(010) MnCa3O4 surface [#12], 6.6 Å slab by PBE+U -> calculated energy gap 1.26 eV
BP [#187], two-dimensional (2D) nanosheet, 3 monolayers by HSE06@PBE -> calculated energy gap 1.18 eV; vs lab value: bulk BP (adamantine, F-43m): band gap = 2.0 eV (300 K)
MnP-type PdGe by DFT (r2SCAN) -> calculated energy gap 0.00 eV
(010) NbTi2Hf2N5 surface [#44], 6.6 Å slab by DFT (r2SCAN) -> calculated energy gap 0.00 eV
Ga2Te3 [#9] by RPBE -> calculated energy gap 0.67 eV; vs lab value: Ga2Te3 (F-43m): band gap = 1.08 eV (optical absorption edge)
In2Te5, two-dimensional (2D) nanosheet by HSE06@PBE -> calculated energy gap 1.68 eV
(0001) β-Si3N4 surface, 7.3 Å slab by WC -> calculated energy gap 1.85 eV; vs lab value: bulk Si3N4 (amorphous): band gap = 5.0 eV (298 K)
(110) Pb6S3SeTe2 surface [#10], 7.6 Å slab by PBE0@PBE -> calculated energy gap 1.90 eV
YScAl2N4 [Cmmm] by DFT (PBE) -> calculated energy gap 0.84 eV
ZnS, (10-10) slab, with a thickness of about 10 Å by DFT (LDA) -> calculated energy gap 2.04 eV
RuGeO4 [Cmmm] by DFT (PBEsol) -> calculated energy gap 0.00 eV
β-InSe [#194] by optB86b-vdW -> calculated energy gap 0.31 eV; vs lab value: band gap = 1.34 eV (single crystal, 17 K, optical absorption edge)
TiGeSi [F222], (110) surface, 8.5 Å film by DFT (LDA) -> calculated energy gap 0.00 eV
RbFe2As2 [I4/mmm], (101) surface, 3.6 Å film by DFT (PBEsol) -> calculated energy gap 0.00 eV; vs lab value: bulk RbFe2As2 (I4/mmm): band gap = 0 eV (a metal, no gap)
NbW [Cmmm], (010) surface, 4.5 Å film by WC -> calculated energy gap 0.00 eV
ordered Mg2Sn0.5Si0.5O4 [#216] by DFT (PBEsol) -> calculated energy gap 3.11 eV
ZrMo2N3 [Cmc21], (010) surface, 15.0 Å film by DFT (r2SCAN) -> calculated energy gap 0.00 eV
Ge2SeS, sheet by hybrid DFT (HSE06) -> calculated energy gap 1.54 eV
cubic PtK2Br6 by DFT (r2SCAN) -> calculated energy gap 1.31 eV
ordered W0.25Mo0.75S2 [#8] by DFT (LDA) -> calculated energy gap 0.84 eV
HfWO5 [Pmc21] by HSE06+D3(BJ) -> calculated energy gap 1.90 eV
wurtzite GaAs [#186] by PBE+D3(BJ) -> calculated energy gap 0.48 eV; vs lab value: GaAs (F-43m): band gap = 1.42 eV (298 K, direct)
(001) cubic CsO4Cl surface, 8.1 Å slab by PBE0@PBE -> calculated energy gap 8.09 eV
(11-20) GaLiS2 surface [#156], 15.2 Å slab by PBE0@PBE -> calculated energy gap 3.21 eV; vs lab value: bulk GaLiS2 (Pna21): band gap = 4.15 eV
PbSnMg4O8 [#216] by hybrid DFT (HSE06) -> calculated energy gap 2.41 eV
(10-10) Sn3SeTe2 surface [#164], 11.4 Å slab by DFT (PBEsol) (remark: doubtful: the gap is so narrow that the bands may be crossed or inverted) -> calculated energy gap 0.02 eV
tapiolite Ta2FeO6 by AM05 -> calculated energy gap 0.00 eV
InSbSe2Te, sheet by HSEsol -> calculated energy gap 1.06 eV
Ti2ZrN3 [#139] by DFT (PBE) -> calculated energy gap 0.00 eV
(11-20) VHfN2 surface [#187], 8.8 Å slab by vdW-DF-cx -> calculated energy gap 0.00 eV
(010) ordered PdGe0.5Si0.5 surface [#26], 12.5 Å slab by DFT (r2SCAN) -> calculated energy gap 0.00 eV
(010) ordered Ga0.5Al0.5As surface [#8], 6.0 Å slab by HSE06@PBE -> calculated energy gap 0.82 eV